First-principles data

InAlI4 (indium aluminum iodide) [I4_1/a] was studied in optB86b-vdW, where its volume equals 40.4 Å³ per atom. HgIn6Bi2 intermetallic [R-3m] was studied in GGA-PBE, where its formation energy equals 0.04 eV per atom. SbONCl8 [P1] was studied in r2SCAN+D4, where its formation energy equals -0.55 eV per atom. Ta3C2 (tantalum carbide) [Fddd] was studied in GGA-PBE, where its density equals 14.50 g/cm³, its energy above competing phases equals 38 meV/atom, its cohesive energy equals 8.61 eV/atom and its states at Fermi level equals 0.49 per eV per atom. ZrIrSb [F-43m] was studied in HSE, where its calculated least direct gap equals 2.45 eV. Measurements on it find a smallest direct gap of 1.9 eV (powder, diffuse reflectance). AuK5O2I2 [I4/mmm] was studied in r²SCAN, where its density equals 4.07 g/cm³, its energy above competing phases equals 64 meV/atom and its cohesive energy equals 2.93 eV/atom. Sc2ZnS4 thiospinel was studied in HSEsol, where its calculated least direct gap equals 1.43 eV, its density equals 3.34 g/cm³ and its energy above competing phases equals 2 meV/atom. Experimentally, Sc2ZnS4 (Fd-3m) has a band gap of 2.07 eV (powder, diffuse reflectance). Within r²SCAN, Be2V2SiB [Cmcm] is found to have a volume of 9.6 Å³ per atom. Within r²SCAN, Pb2MgReO6 (lead magnesium rhenium oxide) [Fm-3m] is found to have a density of 9.54 g/cm³, an energy above competing phases of 18 meV/atom, a cohesive energy of 5.00 eV/atom and a states at Fermi level of 0.32 per eV per atom. TlBeCl4 (thallium beryllium chloride) [P-3] was studied in rev-vdW-DF2, where its calculated least direct gap equals 1.34 eV. Within r2SCAN+U, Ba2CrOsO6 (barium chromium osmium oxide) [Fm-3m] is found to have a formation energy of -2.43 eV per atom. SrAl2O7B2 [R-3c] was studied in HSE, where its calculated band gap equals 6.42 eV.